{"formula": "B4W", "sg": "P6_3/mmc, hexagonal", "xc": "r²SCAN+D3", "rigidity modulus μ of the isotropic aggregate [GPa]": 236, "orientation-averaged Young's modulus [GPa]": 565, "isotropic Poisson ratio ν": 0.197, "single-crystal elastic constant C11 [GPa]": 594, "single-crystal elastic constant C12 [GPa]": 122, "single-crystal elastic constant C13 [GPa]": 102}
{"formula": "GdPdBi", "sg": "F-43m", "xc": "RPBE", "rigidity modulus μ of the isotropic aggregate [GPa]": 32.2, "orientation-averaged Young's modulus [GPa]": 83.3, "isotropic Poisson ratio ν": 0.294, "single-crystal elastic constant C11 [GPa]": 109, "single-crystal elastic constant C12 [GPa]": 46.4, "single-crystal elastic constant C13 [GPa]": 46.4, "lab value": "Young's modulus 102 GPa (half-Heusler, polycrystal, PEM)"}
{"formula": "uvarovite (Ca3Cr2O12Si3)", "xc": "optB86b-vdW", "rigidity modulus μ of the isotropic aggregate [GPa]": 88.7, "orientation-averaged Young's modulus [GPa]": 223, "isotropic Poisson ratio ν": 0.258, "single-crystal elastic constant C11 [GPa]": 293, "single-crystal elastic constant C12 [GPa]": 84.7, "single-crystal elastic constant C13 [GPa]": 84.7, "lab value": "shear modulus 92 GPa (uvarovite, garnet, single crystal, 298 K), C11 304 GPa (uvarovite, garnet, single crystal, 298 K), C12 91 GPa (uvarovite, garnet, single crystal, 298 K)"}
{"formula": "zincblende CdS", "xc": "LDA", "rigidity modulus μ of the isotropic aggregate [GPa]": 18.6, "orientation-averaged Young's modulus [GPa]": 51.1, "isotropic Poisson ratio ν": 0.374, "single-crystal elastic constant C11 [GPa]": 81.5, "single-crystal elastic constant C12 [GPa]": 61.0, "single-crystal elastic constant C13 [GPa]": 61.0, "lab value": "CdS (P63mc): shear modulus 15 GPa, Poisson's ratio 0.364 (isotropic average of measured elastic constants); CdS (hexagonal, P63mc): Young's modulus 42 GPa (293 K, polycrystal average from single-crystal data)"}
{"formula": "gamma′-AlNi3", "sg": "Pm-3m, cubic", "xc": "HSEsol", "rigidity modulus μ of the isotropic aggregate [GPa]": 98.3, "orientation-averaged Young's modulus [GPa]": 253, "isotropic Poisson ratio ν": 0.287, "single-crystal elastic constant C11 [GPa]": 266, "single-crystal elastic constant C12 [GPa]": 165, "single-crystal elastic constant C13 [GPa]": 165, "lab value": "shear modulus 77.3 GPa (L1_2), Young's modulus 203.1 GPa (cubic L12, ceramic, 300 K), Poisson's ratio 0.305 (cubic L12, ceramic, 300 K), C11 223 GPa (single crystal, 300 K), C12 149 GPa"}
{"formula": "gray As", "sg": "R-3m", "xc": "HSEsol", "remark": "it relaxed far from the starting structure", "rigidity modulus μ of the isotropic aggregate [GPa]": 14.1, "orientation-averaged Young's modulus [GPa]": 34.3, "isotropic Poisson ratio ν": 0.222, "single-crystal elastic constant C11 [GPa]": 123, "single-crystal elastic constant C12 [GPa]": 21.3, "single-crystal elastic constant C13 [GPa]": 8.1, "lab value": "Young's modulus 39 GPa, C11 123.6 GPa (α-As), C12 19.7 GPa (α-As), C13 62.3 GPa (295 K, quoted from Pace et al.)"}
{"formula": "rocksalt ClNa", "xc": "revPBE", "rigidity modulus μ of the isotropic aggregate [GPa]": 12.4, "orientation-averaged Young's modulus [GPa]": 30.7, "isotropic Poisson ratio ν": 0.240, "single-crystal elastic constant C11 [GPa]": 37.0, "single-crystal elastic constant C12 [GPa]": 10.9, "single-crystal elastic constant C13 [GPa]": 10.9, "lab value": "shear modulus 14.9 GPa, Young's modulus 40.1 GPa, Poisson's ratio 0.26 (rocksalt), C11 48.6 GPa (single crystal, 298 K), C12 12.4 GPa (cubic, single crystal)"}
{"formula": "hcp Re", "sg": "P63/mmc", "xc": "PBE0", "rigidity modulus μ of the isotropic aggregate [GPa]": 200, "orientation-averaged Young's modulus [GPa]": 516, "isotropic Poisson ratio ν": 0.290, "single-crystal elastic constant C11 [GPa]": 747, "single-crystal elastic constant C12 [GPa]": 278, "single-crystal elastic constant C13 [GPa]": 214, "lab value": "shear modulus 181 GPa (hcp), Young's modulus 461 GPa (polycrystal, 293 K, as wrought), Poisson's ratio 0.29 (single crystal, Hill average of measured single-crystal constants), C11 616 GPa (hcp), C12 273 GPa (hcp), C13 207.8 GPa (hexagonal, single crystal, 298 K)"}
{"formula": "zincblende ClCu", "xc": "vdW-DF3-opt2", "rigidity modulus μ of the isotropic aggregate [GPa]": 8.01, "orientation-averaged Young's modulus [GPa]": 22.9, "isotropic Poisson ratio ν": 0.431, "single-crystal elastic constant C11 [GPa]": 62.4, "single-crystal elastic constant C12 [GPa]": 52.3, "single-crystal elastic constant C13 [GPa]": 52.3, "lab value": "shear modulus 8.9 GPa, Young's modulus 24.8 GPa, Poisson's ratio 0.396 (zincblende, Hill average from single-crystal stiffnesses, ultrasonic pulse), C11 47 GPa (sphalerite, 300 K), C12 36.2 GPa (sphalerite, 300 K)"}
{"formula": "B2 TiNi", "sg": "Pm-3m", "xc": "rev-vdW-DF2", "rigidity modulus μ of the isotropic aggregate [GPa]": 26.7, "orientation-averaged Young's modulus [GPa]": 76.0, "isotropic Poisson ratio ν": 0.425, "single-crystal elastic constant C11 [GPa]": 183, "single-crystal elastic constant C12 [GPa]": 161, "single-crystal elastic constant C13 [GPa]": 161, "lab value": "Young's modulus 83 GPa (austenite, approximate), Poisson's ratio 0.33 (austenite), C11 180 GPa (B2), C12 150 GPa (B2); TiNi (phase not stated): shear modulus 27 GPa (parent (austenite) phase)"}
{"formula": "antifluorite Na2S", "xc": "optB86b-vdW", "rigidity modulus μ of the isotropic aggregate [GPa]": 18.5, "orientation-averaged Young's modulus [GPa]": 45.9, "isotropic Poisson ratio ν": 0.241, "single-crystal elastic constant C11 [GPa]": 55.0, "single-crystal elastic constant C12 [GPa]": 16.7, "single-crystal elastic constant C13 [GPa]": 16.7, "lab value": "C11 81.4 GPa (antifluorite), C12 33.4 GPa (antifluorite)"}
{"formula": "colquiriite-type AlF6LiSr", "xc": "r²SCAN+D3", "rigidity modulus μ of the isotropic aggregate [GPa]": 32.4, "orientation-averaged Young's modulus [GPa]": 83.8, "isotropic Poisson ratio ν": 0.294, "single-crystal elastic constant C11 [GPa]": 109, "single-crystal elastic constant C12 [GPa]": 42.3, "single-crystal elastic constant C13 [GPa]": 50.5, "lab value": "Young's modulus 109 GPa (trigonal, 300 K)"}
{"formula": "orthorhombic perovskite GaLaO3", "xc": "vdW-DF2", "rigidity modulus μ of the isotropic aggregate [GPa]": 66.9, "orientation-averaged Young's modulus [GPa]": 172, "isotropic Poisson ratio ν": 0.286, "single-crystal elastic constant C11 [GPa]": 187, "single-crystal elastic constant C12 [GPa]": 91.3, "single-crystal elastic constant C13 [GPa]": 84.6}
{"formula": "B2 CuZn", "xc": "vdW-DF2", "rigidity modulus μ of the isotropic aggregate [GPa]": 17.2, "orientation-averaged Young's modulus [GPa]": 48.2, "isotropic Poisson ratio ν": 0.398, "single-crystal elastic constant C11 [GPa]": 80.4, "single-crystal elastic constant C12 [GPa]": 77.4, "single-crystal elastic constant C13 [GPa]": 77.4, "lab value": "shear modulus 36.9 GPa (298 K, Hill average of single-crystal elastic constants, ultrasonic), Poisson's ratio 0.356 (298 K, adiabatic, Hill average of single-crystal elastic constants, ultrasonic), C11 129.1 GPa (single crystal), C12 109.1 GPa (beta-brass, single crystal, 298 K, ultrasonic pulsing); CuZn (bcc): Young's modulus 98.067 GPa (polycrystal)"}
{"formula": "chalcopyrite CuInTe2", "xc": "revPBE+D3", "rigidity modulus μ of the isotropic aggregate [GPa]": 19.2, "orientation-averaged Young's modulus [GPa]": 51.2, "isotropic Poisson ratio ν": 0.333, "single-crystal elastic constant C11 [GPa]": 66.6, "single-crystal elastic constant C12 [GPa]": 44.1, "single-crystal elastic constant C13 [GPa]": 43.3, "lab value": "Young's modulus 64 GPa (chalcopyrite, ultrasound), Poisson's ratio 0.313"}
{"formula": "clinopyroxene CrGe2LiO6", "sg": "P2_1/c, monoclinic", "xc": "AM05", "rigidity modulus μ of the isotropic aggregate [GPa]": 56.4, "orientation-averaged Young's modulus [GPa]": 143, "isotropic Poisson ratio ν": 0.264, "single-crystal elastic constant C11 [GPa]": 186, "single-crystal elastic constant C12 [GPa]": 82.7, "single-crystal elastic constant C13 [GPa]": 67.1}
{"formula": "B3 BeTe", "xc": "OFR2", "rigidity modulus μ of the isotropic aggregate [GPa]": 40.1, "orientation-averaged Young's modulus [GPa]": 98.0, "isotropic Poisson ratio ν": 0.223, "single-crystal elastic constant C11 [GPa]": 97.9, "single-crystal elastic constant C12 [GPa]": 39.4, "single-crystal elastic constant C13 [GPa]": 39.4, "lab value": "BeTe (F-43m): C11 89 GPa (film, Raman frequencies of folded acoustic phonons)"}
{"formula": "corundum-type V2O3", "sg": "R-3c", "xc": "vdW-DF2", "rigidity modulus μ of the isotropic aggregate [GPa]": 88.7, "orientation-averaged Young's modulus [GPa]": 230, "isotropic Poisson ratio ν": 0.298, "single-crystal elastic constant C11 [GPa]": 285, "single-crystal elastic constant C12 [GPa]": 124, "single-crystal elastic constant C13 [GPa]": 146, "lab value": "shear modulus 80.18 GPa (α-Al2O3 type (trigonal), single crystal, 273 K, Hill average, ultrasonic pulse), Poisson's ratio 0.294 (α-Al2O3 type (trigonal), single crystal, 298 K, Hill average, ultrasonic pulse), C11 265 GPa (high-temperature metallic phase, 298 K), C12 71.5 GPa (high-temperature metallic phase, 298 K), C13 150 GPa (high-temperature metallic phase, 273 K)"}
{"formula": "BaF4Zn", "sg": "Cmc2_1, orthorhombic", "xc": "PBE", "rigidity modulus μ of the isotropic aggregate [GPa]": 22.4, "orientation-averaged Young's modulus [GPa]": 59.2, "isotropic Poisson ratio ν": 0.324, "single-crystal elastic constant C11 [GPa]": 118, "single-crystal elastic constant C12 [GPa]": 40.8, "single-crystal elastic constant C13 [GPa]": 59.9}
{"formula": "Ti3GeC2", "sg": "P63/mmc", "xc": "HSE06+D3", "rigidity modulus μ of the isotropic aggregate [GPa]": 165, "orientation-averaged Young's modulus [GPa]": 394, "isotropic Poisson ratio ν": 0.196, "single-crystal elastic constant C11 [GPa]": 431, "single-crystal elastic constant C12 [GPa]": 111, "single-crystal elastic constant C13 [GPa]": 113, "lab value": "shear modulus 141 GPa (speed of sound), Young's modulus 340 GPa (300 K, ultrasonic pulse echo), Poisson's ratio 0.19"}
{"formula": "arcanite (K2O4S)", "xc": "HSE06+D3", "rigidity modulus μ of the isotropic aggregate [GPa]": 19.7, "orientation-averaged Young's modulus [GPa]": 50.1, "isotropic Poisson ratio ν": 0.272, "single-crystal elastic constant C11 [GPa]": 69.2, "single-crystal elastic constant C12 [GPa]": 24.7, "single-crystal elastic constant C13 [GPa]": 22.7, "lab value": "shear modulus 17.4 GPa, Young's modulus 44.1 GPa, Poisson's ratio 0.27"}
{"formula": "delta-MoN", "sg": "P63mc", "xc": "r²SCAN+rVV10", "rigidity modulus μ of the isotropic aggregate [GPa]": 208, "orientation-averaged Young's modulus [GPa]": 525, "isotropic Poisson ratio ν": 0.261, "single-crystal elastic constant C11 [GPa]": 563, "single-crystal elastic constant C12 [GPa]": 254, "single-crystal elastic constant C13 [GPa]": 230, "lab value": "shear modulus 190 GPa (ultrasonic sound velocities)"}
{"formula": "rhombohedral B4C", "xc": "HSE06+D3", "rigidity modulus μ of the isotropic aggregate [GPa]": 191, "orientation-averaged Young's modulus [GPa]": 456, "isotropic Poisson ratio ν": 0.190, "single-crystal elastic constant C11 [GPa]": 540, "single-crystal elastic constant C12 [GPa]": 126, "single-crystal elastic constant C13 [GPa]": 77.2, "lab value": "shear modulus 190 GPa (300 K), Young's modulus 450 GPa (rhombohedral, 293 K), Poisson's ratio 0.21 (reinforcement particles)"}
{"formula": "FeTi", "sg": "Pm-3m, cubic", "xc": "MS2", "rigidity modulus μ of the isotropic aggregate [GPa]": 133, "orientation-averaged Young's modulus [GPa]": 329, "isotropic Poisson ratio ν": 0.232, "single-crystal elastic constant C11 [GPa]": 421, "single-crystal elastic constant C12 [GPa]": 96.7, "single-crystal elastic constant C13 [GPa]": 96.7, "lab value": "C11 310 GPa (B2 (CsCl type), ultrasonic resonance and velocity), C12 86 GPa (B2 (CsCl type), ultrasonic resonance and velocity)"}